r2SCAN run on ZrFe5 (F-43m), at 5 GPa finished: lowest optical phonon at the zone centre (negative if imaginary) = 174.4 cm⁻¹
PET-OMAD-S (machine-learned potential) run on LaYGaIn (F-43m) (remark: without LO-TO splitting) finished: highest zone-center phonon = 129 cm⁻¹
PBEsol run on Au2CuSbSe4 (I-42m), under 0.5 GPa pressure finished: volume = 24.7 Å³ per atom
DD-PBE0+SOC run on AlIn3S8 (Cm) finished: calculated smallest direct gap = 1.968 eV
TM run on FeIr3 (P4/mmm), +2.4% equibiaxial strain in (110) finished: calculated band gap = 0.00 eV
MACE-MPA-0 (machine-learned potential) run on Ba2Pb2As2O (I4/mmm) finished: bulk modulus = 39 GPa
HSE06 run on La2PdCuZn4 (Amm2) finished: calculated band gap = 0.00 eV
SevenNet-0+D3(BJ) (machine-learned potential) run on ZnGa2ZrN4 (I-4) finished: bulk modulus = 159 GPa
HISS run on Ba3SnN (Pm-3m) finished: density of states within about 0.2 eV of the Fermi level = 1.240 states/eV per atom
rVV10 run on Br (I4/m) finished: volume = 35.1 Å³ per atom; vs experiment: Br (Cmce): volume 32.57 Å³/atom (123 K, diffraction)
BEEF-vdW run on BaCdCu2Zn (I-4m2) finished: formation energy = -0.13 eV per atom
r2SCAN+D3(BJ)-ATM+SOC run on Rb4AuI2Cl (P2/m) finished: formation energy = -1.55 eV per atom
PBEsol+U run on MoSbF6 (R-3) finished: lowest optical phonon at the zone centre (negative if imaginary) = 100.4 cm⁻¹
PBEsol run on TaNbMoSi6 (P2) finished: lowest optical phonon at the zone centre (negative if imaginary) = 140.0 cm⁻¹, electron-phonon coupling constant λ = 0.303, electrons' mean free path at 300 K = 7.267 nm
r2SCAN run on Y2Rh2Sb (Immm) finished: density of states within about 0.2 eV of the Fermi level = 0.399 states/eV per atom, Drude plasma energy (mean over directions) = 3.638 eV, resistivity times mean free path, ρλ (mean over directions) = 20.40 10⁻¹⁶ Ω m²
BLYP run on zircon-type ScVO4 (I41/amd), at 4 GPa finished: calculated smallest direct gap = 2.804 eV; vs experiment: ScVO4 (I41/amd) at ambient pressure: optical gap 3.49 eV (77 K, lowest band of the luminescence excitation spectrum)
PBEsol run on CuCoZnGa (F-43m) finished: bulk modulus = 162 GPa
r2SCAN+SOC run on TiPt2Cu (I4/mmm) finished: formation energy = -0.81 eV per atom
rVV10 run on HfSeTe (P3m1) (remark: without LO-TO splitting) finished: highest zone-center phonon = 192 cm⁻¹
LAK run on TaRu (P4/nmm) finished: calculated band gap = 0.00 eV
PBEsol run on K2SnH6 (P-3m1) finished: elastic constant C13 = 9.31 GPa, elastic constant C33 = 32.32 GPa, elastic constant C44 = 12.24 GPa, Poisson's ratio (Hill average) = 0.221, longitudinal speed of sound in a polycrystal = 3.749 km/s, transverse speed of sound in a polycrystal = 2.243 km/s
PET-OMat-S (machine-learned potential) run on Na2HgTe2 (P21/m), with the lattice vectors of In2HgTe2 (remark: without LO-TO splitting) finished: highest zone-center phonon = 171 cm⁻¹
r2SCAN run on Sc2CoIn (P4/mmm) finished: lattice constant a = 3.278 Å, lattice constant c = 7.105 Å, density = 5.737 g/cm³, mean distance to the nearest neighbour = 2.846 Å, shortest distance from Sc to its first shell of neighbours = 2.764 Å, longest distance from Sc to its first shell of neighbours = 3.278 Å
r2SCAN run on Hf4Au4InGa3 (P-43m), under 3 GPa pressure finished: volume = 20.2 Å³ per atom
r2SCAN run on L12 Pt3In (Pm-3m), +0.75% uniaxial strain along [111] finished: lattice constant a = 4.018 Å, density = 17.92 g/cm³, mean distance to the nearest neighbour = 2.832 Å, shortest distance from In to its first shell of neighbours = 2.832 Å, longest distance from In to its first shell of neighbours = 2.850 Å, mean transverse strain = -0.236 %; vs experiment: unstrained Pt3In (Cu3Au type, Pm-3m): a = 3.99 Å; unstrained Pt3In (yixunite, Pm-3m): density 18.33 g/cm³ (given as specific gravity)
r2SCAN run on PtPd6Au (Fm-3m) finished: phonon-limited resistivity at 300 K = 11.1 μΩ cm
HSE06 run on InCrO2 (R-3m), ε_biax = +1.5% in the (11-20) plane, all other strains zero finished: largest spin moment on one atom = 2.651 μB, energy relative to the unstrained cell = 7.279 meV/atom, mean in-plane stress, positive in tension = 5.903 GPa
LDA+U run on Rb2ZnCl2Br2 (I4/mmm) finished: mean electronic relative permittivity = 3.216, long-wavelength refractive index (mean over directions) = 1.794, birefringence (extraordinary less ordinary index) = -0.006
r2SCAN run on Zr4RuCu (P4/mmm) finished: resistivity from phonons at 300 K (in the basal plane) = 19.35 μΩ cm, resistivity from phonons at 300 K (along c) = 52.22 μΩ cm, electron-phonon coupling constant λ = 0.366, electrons' mean free path at 300 K = 6.538 nm
r2SCAN+D3(BJ)+SOC run on Rh3Sb (P63/mmc) finished: density of states within about 0.2 eV of the Fermi level = 0.739 states/eV per atom
r2SCAN run on Ni2CuAl3 (Cmmm) (remark: without LO-TO splitting) finished: highest zone-center phonon = 350 cm⁻¹
HSE06 run on Mg2Ta2O7 (C2/m) finished: bulk modulus = 113 GPa